With EAM (force field), we obtain for the Ti-Ag-Al compound Ti4AgAl5 (P4/mmm, tetragonal) a volume per atom of 17 A^3/atom. Calculations on V3AlN2 (P63/mmc) with DFT-HSE06 yield a volume per atom of 10 A^3/atom. Calculations on potassium copper gallium fluoride (KCuGaF6) (C2, monoclinic) with BEEF-vdW yield a volume per atom of 16 A^3/atom. In the lab, KCuGaF6 (P21/c) shows a volume of 13.52 Å³/atom (diffraction). Calculations on IrSeBr (Pmmn, orthorhombic) (under 3 GPa) with r2SCAN+rVV10 yield a volume per atom of 22 A^3/atom. With vdW-DF3-opt2, we obtain for TiTaGe2Si2 (F222, orthorhombic) a volume per atom of 15 A^3/atom. With GFN1-xTB (tight binding), we obtain for NbW3SSe7 (P3m1) a volume per atom of 18 A^3/atom. With DFT (LDA), we obtain for cesium manganese antimonide (CsMnSb) (P4/nmm, tetragonal) a volume per atom of 30 A^3/atom. With rev-vdW-DF2, we obtain for AlO2 (P-1) a volume per atom of 11 A^3/atom. As measured, AlO2 (Pnma) has a volume of 9.87 Å³/atom (diffraction). Calculations on palladium telluride (Pd8Te) (I4/mmm, tetragonal) (+0.75% axial strain in the [110] direction) with GFN1-xTB (tight binding) yield a volume per atom of 16 A^3/atom. With DFT-PBEsol, we obtain for ordered In0.75Al0.25P (R-3m, rhombohedral) (+1.5% axial strain in the [0001] direction) a volume per atom of 19 A^3/atom. Calculations on the W-Ni-Al compound WNi5Al4 (P4/mmm, tetragonal) (biaxially strained by +1.5% in the (001) plane) with DFT-r2SCAN yield a volume per atom of 12 A^3/atom. With DFT-PBEsol, we obtain for cadmium molybdenum fluoride (CdMoF6) (R-3, rhombohedral) a volume per atom of 15 A^3/atom.